DFT results

Task: estimate the r²SCAN result for silicon monotelluride in R3m.
Answer: volume per atom 25 Å3/atom

Task: estimate the r²SCAN result for joegoldsteinite (manganese thiochromite).
Answer: volume per atom 18 Å3/atom
Measurements on it find a volume of 18.45 Å³/atom (diffraction).

Task: estimate the r²SCAN result for SnGeO4 in I41md.
Answer: volume per atom 11 Å3/atom

Task: estimate the r2SCAN+rVV10 result for NaErS2 in I41/amd.
Answer: volume per atom 21 Å3/atom
In experiments on NaErS2 (R-3m), the volume is 22.11 Å³/atom (293 K, diffraction).